Simulation summary

| Crystal | Symmetry | Case | experiment | Functional | Remark | Result |
|---|---|---|---|---|---|---|
| 2H-Si0.5Ge0.5 | - | - | - | r2SCAN | - | compression modulus 85 GPa |
| SnSe | - | free-standing 2D crystal, +1% in-plane biaxial strain | - | PBEsol | doubtful | maximum first-shell Sn–neighbour separation r_max 3.095 Å |
| Sr2ZnTeO6 | I4/m | - | - | PBEsol | doubtful | harmonic mean of the directional hole effective masses 1.803 m0 |
| L12 Ni3Pt | - | - | - | PBEsol | - | density of states within about 0.2 eV of the Fermi energy 1.628 states/eV per atom; average Fermi velocity 2.543 10⁵ m/s; spin polarisation in the vicinity of the Fermi level -61.38 %; largest atomic spin magnetic moment 0.680 μB; ħω_p (directional average) 6.641 eV; direction-averaged ρλ 4.464 10⁻¹⁶ Ω m² |
| SrFePt | #74 | - | - | PBEsol | - | maximum first-shell Sr–neighbour separation r_max 3.418 Å |
| RbPbI2Br | #47 | initialized in the P21/m phase | - | r2SCAN | doubtful: it includes the strain energy of another functional's geometry | energy relative to the Pmmm phase -0.03 meV/atom |
| NbMo | #65 | biaxial ε∥ = -1%, (001) plane | - | PBE | - | atomic volume 16.6 A^3/atom |
| ordered NiGe0.5Si0.5 | #4 | biaxial ε∥ = -1%, (001) plane | - | PET-OMat-S (machine-learned potential) | - | ΔE vs. the undeformed cell 0.789 meV/atom; average in-plane stress (tensile positive) -0.945 GPa |
| Sc5InN6 | #10 | - | - | HSE03 | - | calculated direct band gap 1.336 eV |
| Pt3Sn7 | #229 | - | - | r2SCAN | - | ΔEf -0.25 eV/atom |
| PtS2 | P-3m1 | - | volume 18.26 Å³/atom (diffraction) | r²SCAN+rVV10 | doubtful: it relaxed to a cell whose proportions differ from the given one's by over 8% | atomic volume 18.7 A^3/atom |
| TaNbSe5 | #10 | - | - | rSCAN | doubtful: it includes the strain energy of another functional's geometry | ΔEf -0.49 eV/atom |